{"compound": "BiRhTe", "space_group": "P213", "system": "temperature: 600, bands: hse06, doping: 20", "method": "Boltzmann transport at a constant relaxation time (r2SCAN's bands fitted to HSE06's, with spin-orbit coupling)", "Seebeck coefficient with 10²⁰ electrons per cm³ at 600 K from the bands alone [μV/K]": -259, "conductivity mass with 10²⁰ electrons per cm³ at 600 K [mₑ]": 0.92, "complexity factor with 10²⁰ electrons per cm³ at 600 K": 2.9, "peak power factor with electrons at 600 K for 10 fs [μW/(cm K²)]": 47.5, "peak power factor with electrons at 600 K for 10 fs along the best axis [μW/(cm K²)]": 47.5, "ratio of the best axis's peak power factor with electrons at 600 K to the worst axis's at that doping": 1.0}
{"compound": "InSbSe", "space_group": "Pnma", "method": "r2SCAN+rVV10", "density [g/cm³]": 5.57, "energy above competing phases [meV/atom]": 14, "cohesive energy [eV/atom]": 3.14}
{"compound": "hexagonal ZnCaSi", "space_group": "P6_3/mmc", "system": "(10-12) surface", "method": "r²SCAN", "surface energy [J/m²]": 1.05}
{"compound": "CuFeCr4Se8", "space_group": "F-43m", "method": "r²SCAN", "remark": "without scattering by electrons or spins", "lattice thermal conductivity along a at 300 K by the Boltzmann equation in r2SCAN [W/(m K)]": 10.00, "lattice thermal conductivity along b at 300 K by the Boltzmann equation in r2SCAN [W/(m K)]": 10.00, "lattice thermal conductivity along c at 300 K by the Boltzmann equation in r2SCAN [W/(m K)]": 10.00, "mean lattice thermal conductivity with one isotope of each element at 300 K by the Boltzmann equation in r2SCAN [W/(m K)]": 10.20, "lattice thermal conductivity in its best direction at 300 K by the Boltzmann equation in r2SCAN [W/(m K)]": 10.00}
{"compound": "ScCuCd2", "space_group": "I4/mmm", "method": "r²SCAN", "bulk modulus [GPa]": 78}
{"compound": "cubic mercury chromite", "space_group": "Fd-3m", "lab value": "ordered moment 1.74 μB (for Cr, assuming a single magnetic phase, at a low temperature, by neutron diffraction, on a polycrystal)", "method": "r²SCAN", "remark": "the magnetic order is undecided", "largest atomic moment [μB]": 2.47, "magnetisation [T]": 0.85, "lead of parallel spins over the best other order [meV per magnetic atom]": 1}
{"compound": "orthorhombic GaY3O6", "space_group": "Cmc2_1", "method": "HSE", "static permittivity": 13.6}
{"compound": "orthorhombic dibarium silicide", "space_group": "Pnma", "method": "r²SCAN", "density [g/cm³]": 4.34, "energy above competing phases [meV/atom]": -42, "cohesive energy [eV/atom]": 3.36}